| compound | space group | case | theory | result | experiment |
|---|---|---|---|---|---|
| Ta2AsP | Imm2 | -1% biaxial strain in the (001) plane | RPBE | electronic density of states near the Fermi level (within about 0.2 eV) 0.129 states/eV per atom | - |
| MgZnO2 | #123 | - | PET-OMat-S+D3(BJ) (machine-learned potential) | atomic volume 10 A^3/atom | - |
| B2 LiHg | - | ε_[110] = +0.75%, uniaxial | DFT (PBEsol) | electronic density of states near the Fermi level (within about 0.2 eV) 0.296 states/eV per atom; ⟨vF⟩ 12.13 10⁵ m/s; elastic strain energy 0.168 meV/atom; uniaxial stress (+ tensile, − compressive) 0.301 GPa | - |
| CaHfAg2Sn4 | #123 | ε_[110] = -1.5%, uniaxial | DFT (PBE) | atomic volume 23 A^3/atom | - |
| NaLiFe4O6 | #164 | - | MACE-MPA-0 (machine-learned potential) | C44 32.30 GPa; Poisson's ratio νH in the Hill approximation 0.344; longitudinal wave speed cL in a polycrystal 6.495 km/s; isotropic aggregate VS 3.169 km/s; Debye temperature from elastic constants 481.4 K | - |
| PtIn2 | #225 | - | MACE-MPA-0 (machine-learned potential) | atomic volume 23 A^3/atom | volume 21.37 Å³/atom (diffraction) |
| Ti3NbC4 | #215 | ε_[110] = -1%, uniaxial | SevenNet-l3i5 (machine-learned potential) | elastic strain energy 0.575 meV/atom; uniaxial stress (+ tensile, − compressive) -1.366 GPa | - |
| YScSi2O7 | #5 | ε_[100] = +2%, uniaxial | DFT (PBEsol) | unit-cell edge length a 6.823 Å; length of lattice vector b 8.619 Å; unit-cell edge length c 4.658 Å; density 3.737 g cm⁻³; average nearest-neighbor distance ⟨dNN⟩ 1.733 Å; shortest bond length from Sc to its first coordination sphere 2.105 Å | - |
| AlCl3 | #12 | ε_[010] = +0.5%, uniaxial | PBE0 | calculated energy gap 7.3 eV | - |
| TiZr2Al | R-3m | +0.8% uniaxial strain along [11-20] | DFT (PBE) | net magnetization 0.0 μB/atom | - |
| DyBi2O4F | #123 | - | DFT (PBE) | electron spin polarization in an energy window around EF -98.86 %; largest local magnetic moment (spin contribution) 4.831 μB | - |
| Y3O4Cl | #123 | - | DFT (PBEsol) | calculated direct band gap 2.034 eV | - |
| Cs2Tl2I3Cl3 | #160 | -1% (0001) biaxial strain | DFT (PBEsol) | strain component in the direction normal to (0001) 1.291 % | - |
| TaNb2N3 | #187 | ε_[11-20] = +1%, uniaxial | MACE-MPA-0 (machine-learned potential) | elastic strain energy 1.751 meV/atom; uniaxial stress (+ tensile, − compressive) 5.115 GPa | - |
| CdI2-type PtSe2 | - | +0.8% (0001) biaxial strain | DFT-LDA | electronic density of states near the Fermi level (within about 0.2 eV) 0.251 states/eV per atom; ⟨vF⟩ 4.868 10⁵ m/s | - |
| MnGaAlS4 | - | sheet, on the lattice of MnGaAlSe4 | DFT (PBE) | electronic density of states near the Fermi level (within about 0.2 eV) 0.252 states/eV per atom; electron spin polarization in an energy window around EF 18.48 %; largest local magnetic moment (spin contribution) 4.051 μB | - |